Simulation summary

When the (010) surface of B27-titanium monoboride (6.1 Å slab) is calculated with PET-MAD-S 1.6 (machine-learned potential), the surface energy γ is 3.32 J/m2. When Cs2SiF6 (Fm-3m) is calculated with LDA, the V/N is 17.5 Å³ per atom. In experiments on it, the volume is 19.52 Å³/atom (diffraction). When O incorporated on the F sublattice (OF) in NaKGeF₆ (#216) (dopant: O, 4.17%) is calculated with GGA-PBE, the unit-cell edge length a is 8.303 Å, the mean separation between the doped site and its nearest neighbour (NN) is 1.860 Å and the per-atom volume change ΔV/V0 is 0.496 %. When the (111) surface of CaF2-type iron disilicide (15.6 Å slab) is calculated with GGA-PBE, the electron work function is 4.94 eV. In experiments on FeSi2 (Cmce), the work function is 4.7 eV (film, ultraviolet photoelectron spectroscopy). We ran r²SCAN on the (11-20) surface of Al2PAs (R3m) (7.9 Å film) and found that its ionization potential is 5.82 eV. When the (010) surface of Ta₃CN₂ (#38) (13.8 Å slab) is calculated with GGA-PBE, the average nearest-neighbor distance is 2.071 Å, the film thickness measured between the outermost atomic centers is 12.89 Å and the shortest interatomic distance is 1.982 Å. When Ga₅P₂As₃ (#44) is calculated with GGA-PBEsol (remark: doubtful), the orientationally averaged electronic relative permittivity εr,∞ is 12.61 and the directionally averaged long-wavelength refractive index is 3.551. When the (100) surface of Bi₂Li₂Se₃S (#44) (5.6 Å slab) is calculated with LDA, the EA is 4.19 eV. When SnSiGe2 (P3m1) is calculated with GGA-PBEsol, the unit-cell edge length a is 4.115 Å and the cell parameter along the c axis is 13.59 Å. When Ag incorporated on the Sr sublattice (AgSr) in Sc₂Sr₂CAs₂ (#187) (sublattice concentration 1/8) is calculated with GGA-PBE, the density of states N(E) averaged over approximately EF ± 0.4 eV is 0.362 states/eV per atom. When FeB-type hafnium monosilicide (#62) is calculated with GGA-PBE, the density of states N(E) averaged over approximately EF ± 0.2 eV is 0.222 states/eV per atom. We ran GGA-PBE on the (010) surface of CV2 (Pbcn) (8.6 Å film) and found that its surface energy γ is 3.34 J/m2.